| Compound | Space group | System | observed | Method | Volume [Å³/atom] |
|---|---|---|---|---|---|
| Ba<sub>2</sub>Mo<sub>3</sub>O<sub>8</sub> | C2/m | - | - | PET-OMat-S (machine-learned potential) | 16.3 |
| Ga<sub>7</sub>AlTeSe<sub>7</sub> | P3m1 | at 2 GPa | - | rev-vdW-DF2 | 24.2 |
| HfFe4Pd | F-43m | - | - | DFT (r2SCAN) | 13.7 |
| CdBi<sub>2</sub>O<sub>6</sub> | P-31m | - | CdBi2O6 (P321): volume 13.93 Å³/atom (diffraction) | PET-OMat-S (machine-learned potential) | 14.9 |